Calculated properties

formula, symmetry, observed, functional, V/N [A^3/atom]
Rh6MgAs4, No. 187, volume 15.03 Å³/atom (diffraction), r²SCAN, 15.8